Calculated properties

## CsPbCO3F (P-6m2, #187), biaxial ε∥ = +1.5%, (0001) plane
PBEsol0 results
computed E_gap: 5.5 eV
measured: unstrained CsPbCO3F (P-6m2): band gap 4.15 eV

## C54 titanium disilicide
GGA-PBEsol results
mean density of states in a window of roughly ±0.2 eV centred on EF: 0.367 states/eV per atom

## Sb2GaN2As (P3m1, #156)
r²SCAN results
electron effective mass m*: 0.15 mₑ

## Ag2ZnSiSeS3 (P1, #1)
r²SCAN results
average volume per atom: 22 Å³ per atom

## IrCd2 (Fm-3m)
GGA-PBEsol results
C44: 24.62 GPa
polarization-averaged intraband plasma energy: 4.998 eV
bulk resistivity × MFP, directional mean: 14.67 10⁻¹⁶ Ω m²
Poisson's ratio (Hill): 0.394
longitudinal wave speed cL in a polycrystal: 3.549 km s⁻¹
aggregate shear-wave velocity VS: 1.483 km s⁻¹

## ScCu5 (P6/mmm)
HISS+SOC results
computed E_gap: 0.0 eV

## In2PBi (I-42d, #122)
r²SCAN results
length of lattice vector a: 6.341 angstrom
c-axis length: 12.50 angstrom
density: 6.207 g/cm^3
mean nearest-neighbour distance: 2.663 angstrom

## Al8P4As3Sb (P3m1, #156), -0.75% uniaxial strain parallel to [11-20]
r²SCAN results
remark: without LO-TO splitting
highest Γ-point phonon frequency: 467 cm^-1

## Mg2Cd4TeSSe4 (C2/m, #12), biaxial ε∥ = -0.75%, (001) plane
HSE results
average volume per atom: 22 Å³ per atom

## MgCdZnTe3 (R3m, #160)
HSE results
computed minimum direct band gap: 1.928 eV

## Mg4CoNiO6 (C2/m)
HSE results
density: 4.626 g/cm^3
mean nearest-neighbour distance: 2.093 angstrom
length of lattice vector a: 15.40 angstrom
b lattice parameter: 2.978 angstrom
c-axis length: 5.162 angstrom
β angle of the conventional unit cell: 109.5 degrees

## Cs2RbBr3 (P-3m1)
GGA-PBEsol results
E_form: -1.9 eV per atom

## CaLaAsTe (R3m)
PET-OMAD-S (machine-learned potential) results
C44: 34.56 GPa
Poisson's ratio (Hill): 0.268
longitudinal wave speed cL in a polycrystal: 3.750 km s⁻¹
aggregate shear-wave velocity VS: 2.111 km s⁻¹
Debye temperature derived from elastic moduli: 224.7 K

## Ga2Al2Te3S3 (Cm, #8)
DD-PBE0 results
computed minimum direct band gap: 1.719 eV

## Ca2CdTeO6 (R3, #146)
r²SCAN results
E_form: -2.2 eV per atom

## Au3Mn2 (I4/mmm)
r²SCAN results
remark: not the ground state
magnetic moment: 1.7 Bohr magnetons per atom

## CoAl4As4Se (R3m, #160)
optB88-vdW results
magnetic moment: 0.3 Bohr magnetons per atom

## MgAl2Se4 (I-42m, #121)
r²SCAN results
average volume per atom: 25 Å³ per atom

## MgHg2SeTe2 (P3m1, #156), using the CdHg2SeTe2 cell parameters
PBE0 results
computed minimum direct band gap: 0.883 eV

## Mg3CdZn2Se6 (P1, #1)
HSE results
computed E_gap: 2.8 eV

## AlH3 (aluminum hydride) (Immm, #71)
HSE06+D3(BJ) results
computed minimum direct band gap: 3.438 eV
measured: AlH3 (R-3c): optical gap 3.72 eV (powder, UV-vis diffuse reflectance absorption edge)

## ZrAu5Sb (P4/mmm, #123), using the ZrPt5Sb cell parameters
HSE results
computed E_gap: 0.0 eV

## NbB2 (P63/mmc)
GGA-PBEsol results
average volume per atom: 10 Å³ per atom

## Cu3S2 (R32, #155), using the Pd3S2 cell parameters
r²SCAN results
mean nearest-neighbour distance: 2.398 angstrom
average Cu-site bond length (8 nearest neighbors): 2.619 angstrom